{"compound": "SrLa2SnO6", "space_group": "P21/c", "method": "GGA-PBE", "electron effective mass m* [m₀]": 0.52}
{"compound": "ordered CoGe0.5Si0.5", "space_group": "P21", "system": "+4.5% strain applied along the [100] axis", "method": "CHGNet 0.3.0 (machine-learned potential)", "volume [A^3/atom]": 11.7}
{"compound": "Ba2O6TiZr", "space_group": "P4/mmm", "system": "(100) biaxial strain, ε = +3%", "method": "rigid-ion Morse (force field)", "volume [A^3/atom]": 14.3}
{"compound": "C2MoTa", "space_group": "R-3m", "method": "GGA-PBE", "lattice parameter along the a axis [angstrom]": 3.135, "c-axis length [angstrom]": 15.23, "D_calc [g/cm³]": 11.56, "mean nearest-neighbour distance [angstrom]": 2.210, "minimum first-shell distance around C [angstrom]": 2.210, "first-shell C bond distance (max.) [angstrom]": 2.211}
{"compound": "SSeW", "space_group": "P3m1", "system": "+1.5% strain applied along the [11-20] axis", "method": "PBE+D3(BJ)", "electron effective mass m* [m₀]": 0.44}
{"compound": "vacancy-ordered double perovskite I6PdRb2", "system": "-1.5% strain applied along the [111] axis", "measured": "unstrained I6PdRb2 (Fm-3m): a = 11.185 Å (experimental value quoted from Schüpp et al.)", "method": "GGA-PBEsol", "lattice parameter along the a axis [angstrom]": 11.02, "D_calc [g/cm³]": 5.157, "mean nearest-neighbour distance [angstrom]": 2.943, "minimum first-shell distance around Rb [angstrom]": 3.867, "first-shell Rb bond distance (max.) [angstrom]": 3.922, "average Poisson strain [%]": 0.439}
{"compound": "BaHfO6SrZr", "space_group": "Pmmm", "system": "P = 2.5 GPa", "method": "LDA", "theoretical minimum direct energy gap [eV]": 3.501}
{"compound": "CdMg2Se4Zn", "space_group": "Pm", "method": "revPBE", "harmonic mean of the directional hole effective masses [m₀]": 0.422}
{"compound": "InGaAs2", "space_group": "Cm", "system": "-1.2% uniaxial strain along [100]", "method": "GGA-PBE", "lattice parameter along the a axis [angstrom]": 21.70, "unit-cell edge length b [angstrom]": 4.243, "c-axis length [angstrom]": 7.305, "D_calc [g/cm³]": 5.235, "mean nearest-neighbour distance [angstrom]": 2.530, "minimum first-shell distance around As [angstrom]": 2.463}
{"compound": "MoSiC2", "space_group": "P3m1", "method": "PET-MAD-S 1.6 (machine-learned potential)", "remark": "without LO-TO splitting", "highest optical phonon frequency at Γ [cm⁻¹]": 807}
{"compound": "BiO7Ti8", "space_group": "Cmmm", "system": "(001) biaxial strain, ε = +1.2%", "method": "GGA-PBE", "first-shell Ti bond distance (max.) [angstrom]": 2.095, "lattice strain Δd/d_0 of the (001) planes [%]": -0.782}
{"compound": "AlInO3", "space_group": "R3m", "system": "(10-10) biaxial strain, ε = -0.75%", "method": "MACE-MPA-0 (machine-learned potential)", "total energy per atom referenced to zero strain [meV atom⁻¹]": 1.103, "mean in-plane stress σ_∥ (positive = tensile) [GPa]": -2.131}